First-principles data

The point defect Si_Ga (site 3 of 3) in trigonal ordered In₀.₂₅Ga₀.₇₅N (P3m1, no. 156) (1 out of 12) was studied in PBE, where its calculated maximum gap around the Fermi energy equals 0.380 eV and its calculated electronic gap between occupied and empty levels equals 0.000 eV. In the lab, In0.25Ga0.75N (alloy, wurtzite, P63mc) shows a band gap of 2.71 eV (film, spectroscopic ellipsometry).

Within r2SCAN, the neutral point defect Bi_S (next to 3 Bi, 2 In and 1 Sb) in a sheet of Bi₂InSbS₂Te₄ (periodic cell with 20 atoms) (remark: doubtful) is found to have a calculated maximum gap around the Fermi energy of 0.480 eV.

The neutral point defect Hᵢ in scheelite CaWO₄ (periodic cell with 24 atoms) was studied in HSE06@PBE, where its calculated maximum gap around the Fermi energy equals 3.735 eV, its calculated electronic gap between occupied and empty levels equals 1.892 eV, its total magnetic moment per cell equals 1 μB and its highest spin moment of any atom equals 0.667 μB.

rhombohedral ordered Mg₀.₅Zn₀.₅Se (R3m, no. 160) was studied in HSE06, where its calculated maximum gap around the Fermi energy equals 2.769 eV and its calculated electronic gap between occupied and empty levels equals 2.769 eV.

Within HSE06, the neutral point defect S_Se in orthorhombic Cd₃ZnS₃Se (Ima2, no. 46) (periodic cell with 32 atoms) is found to have a calculated maximum gap around the Fermi energy of 2.103 eV and a calculated electronic gap between occupied and empty levels of 2.103 eV.

monoclinic Ga₃As₂Sb (Cm, no. 8) was studied in r2SCAN, where its calculated maximum gap around the Fermi energy equals 0.472 eV and its calculated electronic gap between occupied and empty levels equals 0.472 eV.

The point defect Sn_Al (next to 3 As and 1 P) in trigonal Al₃PAs₂ (P3m1, no. 156) (Sn doping level: 3.7%) was studied in LDA, where its calculated maximum gap around the Fermi energy equals 1.278 eV and its calculated electronic gap between occupied and empty levels equals 0.000 eV.

Within PW91, the point defect I_Br in orthorhombic LiH₂OBr (Cmcm, no. 63) (1 out of 8) is found to have a calculated maximum gap around the Fermi energy of 4.221 eV and a calculated electronic gap between occupied and empty levels of 4.221 eV.